1. thallium bismuth sulfide (No. 166): DFT-r2SCAN lattice constant a 4.121 Å, lattice constant c 22.27 Å, density 7.261 g/cm³, mean distance to the nearest neighbour 2.937 Å, shortest distance from Tl to its first shell of neighbours 3.205 Å, longest distance from Tl to its first shell of neighbours 3.205 Å; vs experiment: a = 4.15 Å (rhombohedral, hexagonal axes)
2. L10 NiPt (P4/mmm), no spin: DFT-PBEsol lattice constant a 2.680 Å, lattice constant c 3.546 Å, density 16.54 g/cm³, mean distance to the nearest neighbour 2.595 Å
3. scandium indium nitride Sc2InN3 (No. 71), at 4 GPa: DFT-PBE lattice constant a 3.232 Å, lattice constant b 4.557 Å, lattice constant c 9.619 Å, density 5.786 g/cm³, mean distance to the nearest neighbour 2.234 Å, shortest distance from Sc to its first shell of neighbours 2.211 Å
4. ordered Sn0.25Si0.75O2 (No. 71), -1% biaxial strain in the (001) plane: DFT-PBE lattice constant a 5.631 Å, lattice constant b 6.055 Å, lattice constant c 6.348 Å, density 5.078 g/cm³, mean distance to the nearest neighbour 1.801 Å, shortest distance from O to its first shell of neighbours 1.751 Å
5. hafnium chromium nitride Hf2CrN3 (No. 164), +4.5% biaxial strain in the (0001) plane: DFT-PBE lattice constant a 3.306 Å, density 11.10 g/cm³, mean distance to the nearest neighbour 2.227 Å, longest distance from Hf to its first shell of neighbours 2.329 Å, strain normal to the (0001) plane -4.198 %
6. GaP (P63mc), at 10 GPa: DFT (LDA) lattice constant a 3.685 Å, lattice constant c 6.094 Å, density 4.666 g/cm³, mean distance to the nearest neighbour 2.264 Å, mean distance from the Ga site to its 4 nearest neighbours 2.266 Å; vs experiment: GaP (P63mc): a = 3.842, c = 6.335 Å (nanostructure, synchrotron X-ray diffraction); GaP (zincblende, F-43m) at ambient pressure: density = 4.14 g/cm³ (300 K)
7. CsHgSbSe3 (No. 36): DFT (LDA) lattice constant a 4.219 Å, lattice constant b 15.24 Å, lattice constant c 11.10 Å, density 6.439 g/cm³, mean distance to the nearest neighbour 2.776 Å, shortest distance from Cs to its first shell of neighbours 3.512 Å
8. Al4Sb3As (Amm2), -0.8% biaxial strain in the (001) plane: DFT-PBE lattice constant a 4.288 Å, lattice constant b 8.574 Å, lattice constant c 12.30 Å, density 4.026 g/cm³, mean distance to the nearest neighbour 2.592 Å, shortest distance from Al to its first shell of neighbours 2.529 Å
9. ordered Cd0.875Hg0.125S (No. 8), +1% biaxial strain in the (010) plane: DFT-PBEsol lattice constant a 13.60 Å, lattice constant b 8.173 Å, lattice constant c 7.232 Å, density 5.140 g/cm³, mean distance to the nearest neighbour 2.532 Å, shortest distance from Hg to its first shell of neighbours 2.553 Å
10. ordered ZrSeTe0.25S0.75, two-dimensional crystal: DFT-PBEsol lattice constant a 7.437 Å, mean distance to the nearest neighbour 2.613 Å, height between the outermost atoms 3.514 Å
11. WMoS2Se2 (P3m1): PBE+D3(BJ) lattice constant a 3.214 Å, lattice constant c 24.85 Å, density 7.497 g/cm³, mean distance to the nearest neighbour 2.459 Å, shortest distance from Mo to its first shell of neighbours 2.405 Å, longest distance from Mo to its first shell of neighbours 2.523 Å
12. LaCuAl3 (I4mm): DFT-PBE lattice constant a 4.294 Å, lattice constant c 10.74 Å, density 4.753 g/cm³, mean distance to the nearest neighbour 2.610 Å